Calculated properties

| Crystal | Symmetry | System | Functional | Result | observed |
|---|---|---|---|---|---|
| CoCuGa$_2$ | Fm$\bar{3}$m | - | r²SCAN | net magnetic moment μ 0.00 Bohr magnetons per atom | - |
| CsLiS | P4/nmm | (001) facet | HSE06, with the vacuum from r2SCAN+rVV10 | E$_{vac}$ − E$_{VBM}$ (HSE06) 2.52 eV; HSE06 electron affinity -0.93 eV | - |
| ZrO2: monoclinic ZrO2 with 1 C and 2 Si added, and 2 Zr removed, structure 86fc11 | - | - | PBEsol | E − E$_{start}$ -0.82 eV | - |
| F$_4$LaNbO$_2$ | P6$_3$/m | H$_{i}$ | the study of a defect in HSE06 (on r2SCAN+rVV10's structures) | H$_i$ donor depth below the CBM, calculated with the HSE06 hybrid functional 0.46 eV; deepest defect level from the nearest band edge (HSE06) 0.46 eV | - |
| N$_6$Sc$_5$Ta | C2/m | - | r²SCAN | theoretical density 6.10 g cm⁻³; crystal binding energy relative to isolated atoms 6.81 eV/atom; electronic DOS g(E$_F$) 0.19 per eV per atom | - |
| D019 Fe3Sn | P63/mmc | - | r²SCAN | average volume per atom 14.2 Å^3/atom | volume 13.98 Å³/atom (diffraction) |
| Rh4Ge5 | P-4c2 | - | r²SCAN | ΔE$_f$ -0.49 eV/atom | - |
| diamond NV⁻ (cap Ge + back Ge) at strain ε = (+2, +1.2, +2)% | - | - | r2SCAN | zero-phonon line (ZPL) 1.517 eV; Huang–Rhys parameter S 2.34; Stark difference dipole along z 1.95 D | - |
| Be$_2$Cu$_2$Rh | P4/mmm | - | r²SCAN | ΔE$_f$ -0.33 eV/atom | - |
| Ga$_2$Zr | Cmcm | (010) facet | r²SCAN | work function 3.92 eV | - |
| Pt(100)\|NiO\|NiO\|MgO at +2% strain | - | - | PBE+U | φ 3.51 eV; energy of ordering (ΔE$_{order}$) 72.8 meV; in-plane stress of the film -11.0 N/m; work per unit area to separate the interface into two free surfaces 0.738 J/m^2 | - |
| BaLiPd | P4/nmm | - | r²SCAN | theoretical density 5.32 g cm⁻³; energy relative to competing phases 6 meV per atom; crystal binding energy relative to isolated atoms 2.97 eV/atom; electronic DOS g(E$_F$) 0.46 per eV per atom | - |
| LiPtSr | P6$_3$/mmc | (10$\bar{1}$0) facet | PBE | work function 2.69 eV | - |
| melilite-type Ca$_2$Ge$_2$O$_7$Zn | - | - | r2SCAN+rVV10 | ΔE$_f$ -2.40 eV/atom | - |
| AlPd$_2$Sr$_2$ | Fdd2 | - | r²SCAN | average volume per atom 24.7 Å^3/atom | volume 24.52 Å³/atom (293 K, diffraction) |
| BaF$_5$Sc | C2/c | - | r²SCAN | theoretical density 4.83 g cm⁻³; energy relative to competing phases 32 meV per atom; crystal binding energy relative to isolated atoms 5.74 eV/atom | - |